Calculated properties

## rhombohedral Rh3Pb2S2 (R-3m)
DFT (PBE) results
density: 9.55 g/cm³
energy above competing phases: -56 meV/atom
cohesive energy: 4.54 eV/atom
states at Fermi level: 0.51 per eV per atom
experiment: density = 9.74 g/cm³ (rhodplumsite)

## rhombohedral CuI (R3m), I-site Te (Te(I))
the study of a defect (r2SCAN, against HSE06's band edges) results
defect's formation energy in mid-gap, under the growth that favours it: 0.03 eV

## LaTcSi (P4/nmm), (001) surface
r2SCAN meta-GGA results
work function: 1.99 eV

## Si: silicon with 2 O and 1 S added, and 1 Si removed, in charge state +2, structure ae7efd
Our DFT code (PBEsol) results
energy from the start: -0.10 eV

## wurtsalt ZnZrN2 (P3m1)
HSE06 hybrid DFT results
calculated band gap: 3.22 eV

## rhombohedral PbMgF6 (R-3)
r2SCAN meta-GGA results
formation energy: -2.76 eV/atom

## orthorhombic BaPr4Ni5 (Cmcm)
r2SCAN meta-GGA results
formation energy: -0.17 eV/atom

## tetragonal SrBe2H6 (I4/mmm)
r2SCAN meta-GGA results
calculated band gap: 2.97 eV

## Ba2ScGaO5 (Imma)
r2SCAN meta-GGA results
density: 5.67 g/cm³
cohesive energy: 5.83 eV/atom

## 4H-SiC, doped with 10^17.4 cm⁻³ Ga, grown at 1400 °C with anion share 0.5
VASP (PBEsol with hybrid band edges) results
remark: in holes, at the solubility limit
log10 of the doping limit per cm³: 14.66

## YHSe (R-3m), no spin
r2SCAN+rVV10 results
volume: 21.9 Å³/atom

## fluorite-type CuAl2, (110) slab
r2SCAN meta-GGA results
work function: 4.60 eV

## orthorhombic NaCuO2 (Cmcm), ion: Na, by: vacancy
the learned potential PET-MAD (on structures that it relaxed and DFT didn't) results
migration barrier for Na by vacancies, by a learned potential: 0.02 eV
migration barrier for Na by vacancies in all three directions, by a learned potential: 2.32 eV

## rhombohedral Li15Mg2Ga15O32 (R-3m)
r2SCAN meta-GGA results
net magnetic moment: 0.00 μB/atom

## trigonal PbMgCl6 (P312)
r2SCAN+rVV10 results
formation energy: -1.39 eV/atom

## trigonal LaGeI (P-3m1)
r2SCAN+rVV10 results
formation energy: -1.29 eV/atom

## Th3O4NF (Imm2)
HSE06 hybrid DFT results
calculated least direct gap: 4.92 eV
density: 9.89 g/cm³
energy above competing phases: 21 meV/atom

## tetragonal CsRh2As2 (I4/mmm)
DFT (PBE) results
volume: 24.5 Å³/atom

## LiMgRhSn (F-43m)
r2SCAN meta-GGA results
density: 6.49 g/cm³
cohesive energy: 3.55 eV/atom
states at Fermi level: 0.394 per eV per atom

## tetragonal La2Pd2In (P4/mbm)
r2SCAN meta-GGA results
formation energy: -0.90 eV/atom

## TaMoC2 (R-3m)
r2SCAN+rVV10 results
net magnetic moment: 0.00 μB/atom

## benitoite-type BaSi4O9
r2SCAN meta-GGA results
formation energy: -3.10 eV/atom

## tetragonal CaRuSi (P4/nmm), (001) slab
DFT (PBE) results
surface energy: 0.41 J/m2

## OsGe2 (C2/m)
r2SCAN+rVV10 results
net magnetic moment: 0.00 μB/atom

## Cu Σ5(310) GB with Nb
VASP (PBEsol) results
work of separation: 3.75 J/m²
segregation energy: -1.38 eV per solute
embrittling potency: -1.10 eV per solute
segregation energy of the least bound solute: -1.38 eV

## KAg3S2 (C2/m), element: Ag, temperature: 600, vacancies: 0
PET-MAD, by classical dynamics results
activation energy of Ag's diffusion in the perfect crystal, in dynamics under a universal potential: 1.02 eV

## trigonal CaBeO2 (P3121)
HSE06 hybrid DFT results
calculated band gap: 6.93 eV

## LaWN3 (Pna21)
r2SCAN+rVV10 results
net magnetic moment: 0.00 μB/atom

## Li–O in 400 nm of Ga20In16N36, doped to 1.6e17 cm⁻³
VASP (HSE06 on PBE+U geometries) results
log10 of the SRH lifetime: -9.29 s
open-circuit voltage: 1.26 V

## monoclinic PbV2O6 (C2/m)
HSE06 hybrid DFT results
calculated band gap: 3.36 eV
experiment: PbV2O6 (Pnma): band gap = 2.6 eV

## brannerite-type MgV2O6 (C2/m)
NEVPT2 results
energy of Ni²⁺'s ³T2 band: 0.95 eV
energy of Ni²⁺'s ³T1(F) band: 1.64 eV
energy of Ni²⁺'s ³T1(P) band: 3.28 eV

## NaErMgCl6 (C2)
r2SCAN+rVV10 results
formation energy: -2.40 eV/atom